- Hf2MoAu in P4/mmm: mBEEF V/N 18.1 A^3/atom
- SnMoSe4 in Cm: optPBE-vdW density of states within about 0.2 eV of the Fermi energy 0.487 states/eV per atom
- intermetallic SrAuBi in No. 109: HISS calculated band gap 0.00 eV
- silver cadmium indium sulfide (AgCd$_{2}$InS$_{4}$) in No. 121: r²SCAN+rVV10 calculated band gap 1.08 eV
- intermetallic Ti$_{2}$V$_{3}$Fe in No. 166: r²SCAN (remark: without LO-TO splitting) highest phonon wavenumber at q = 0 (without LO–TO splitting) 395 cm-1
- iridium carbide (IrC) in No. 194, on the lattice of IrB: r²SCAN (remark: doubtful) avg. Fermi velocity v$_{F}$ 3.426 10⁵ m/s
- CaZr2TeO8 in Cmmm, -3% biaxial strain in the (001) plane: r²SCAN+rVV10 strain energy per atom 24.34 meV per atom, average of the two in-plane principal stresses (tension taken as positive) -10.48 GPa
- In3As2 in R-3m, on the lattice of Sc3As2: GGA-PBEsol density of states within about 0.2 eV of the Fermi energy 0.424 states/eV per atom
- Al1 B3 Ga1 Sb5 in No. 160: r²SCAN lowest optical-branch frequency at the BZ center (negative for an imaginary mode) 42.36 cm-1
- Y5SbP4 in Immm: GGA-PBEsol (remark: without LO-TO splitting) highest phonon wavenumber at q = 0 (without LO–TO splitting) 302 cm-1
- Co2SbAsS2 in P21, +3% uniaxial strain along [001]: GGA-PBEsol lowest optical-branch frequency at the BZ center (negative for an imaginary mode) 120.9 cm-1
- CaAu2GaAl in I-4m2, on the lattice of CaZn2GaAl: r²SCAN out-of-plane (c-axis) ρλ product 12.97 10⁻¹⁶ Ω m²
- intermetallic CuFe in No. 65: GGA-PBEsol density of states within about 0.2 eV of the Fermi energy 0.815 states/eV per atom, degree of spin polarisation around E$_{F}$ -56.39 %, largest single-site spin moment (m$_{max}$) 2.457 μB [experiment: Fe0.5Cu0.5 (alloy, Fm-3m): ordered moment = 2.35 μB (for Fe, low-temperature saturation magnetization)]
- barium yttrium gold oxide (Ba$_{2}$YAuO$_{6}$) in No. 225: HSE06 (remark: doubtful) conduction-band effective mass 0.47 m0
- Cd1 Cs2 La2 S6 Zn1 in No. 38: PET-OMat-S+D3(BJ) (machine-learned potential) G$_{H}$ 14.64 GPa, aggregate Young's modulus Y (VRH) 36.80 GPa, Poisson's ratio (Voigt–Reuss–Hill average) 0.257, aggregate compressional wave velocity V$_{P}$ 3.242 km/s, transverse acoustic velocity v$_{T}$ in polycrystalline form 1.854 km/s, Θ$_{D}$ (elastic) 198.1 K
- Cs2Cu2Cl2IBr in Amm2, +1.5% uniaxial strain along [001]: HSE06 V/N 33.3 A^3/atom
- tantalum cobalt phosphide (Ta$_{2}$CoP) in No. 38: HSE06 (remark: doubtful: it includes the strain energy of another functional's geometry) formation energy from the elements -0.55 eV per atom
- Sb2S2Se in R-3m, at 3 GPa: rev-vdW-DF2 lowest optical-branch frequency at the BZ center (negative for an imaginary mode) 63.27 cm-1
- Co2Zn2Ge in P-3m1: HSE12 lowest optical-branch frequency at the BZ center (negative for an imaginary mode) -120.3 cm-1
- intermetallic MgZrPtAg in No. 216: GGA-PBEsol density of states within about 0.2 eV of the Fermi energy 0.687 states/eV per atom, avg. Fermi velocity v$_{F}$ 4.213 10⁵ m/s, G$_{H}$ 38.07 GPa, aggregate Young's modulus Y (VRH) 104.3 GPa, elastic modulus C$_{11}$ 165.0 GPa, elastic modulus C$_{12}$ 118.7 GPa
- TlSiS3 in P-31m, +1.5% biaxial strain in the (0001) plane: HSE06+D3(BJ) V/N 21.9 A^3/atom
- 2H-Ag, +1.5% shear strain between [11-20] and [0001]: GGA-PBEsol density of states within about 0.2 eV of the Fermi energy 0.281 states/eV per atom, avg. Fermi velocity v$_{F}$ 13.28 10⁵ m/s, strain energy per atom 0.126 meV per atom, τ 0.327 GPa
- potassium iridium sulfide (KIrS$_{2}$) in No. 160: LDA hole effective mass (harmonic mean over directions) 0.956 m0
- Ga4PNSb2 in Amm2: r²SCAN density of states within about 0.2 eV of the Fermi energy 0.271 states/eV per atom
- SrO2 in Cmcm, +2% biaxial strain in the (001) plane: r²SCAN+D3(BJ) strain energy per atom 5.652 meV per atom, average of the two in-plane principal stresses (tension taken as positive) 2.494 GPa
- intermetallic TaZr$_{2}$Mo$_{5}$ in No. 139: PET-OMAD-S (machine-learned potential) bulk elastic modulus 177 GPa
- yttrium silver zinc silicide (Y$_{3}$AgZn$_{3}$Si$_{2}$) in No. 189: WC density of states within about 0.2 eV of the Fermi energy 0.278 states/eV per atom
- S3 Se3 Ti1 V2 in No. 156: vdW-DF-cx (remark: doubtful: it includes the strain energy of another functional's geometry) formation energy from the elements -1.00 eV per atom
- yttrium copper silver selenide (Y$_{2}$CuAgSe$_{4}$) in No. 8: GGA-PBEsol (remark: doubtful) direction-averaged optical dielectric constant 9.408, direction-averaged n(0) 3.067
- magnesium strontium tungsten oxide (Mg$_{2}$SrWO$_{6}$) in No. 12, on the lattice of Cd2SrWO6: GGA-PBEsol (remark: without LO-TO splitting) highest phonon wavenumber at q = 0 (without LO–TO splitting) 764 cm-1
- Al2 S2 Se1 in No. 44: r²SCAN transverse acoustic velocity v$_{T}$ in polycrystalline form 2.863 km/s, Θ$_{D}$ (elastic) 332.9 K
- Al2InGaO6 in P-3m1, No. 164: mBEEF hole effective mass (harmonic mean over directions) 1.545 m0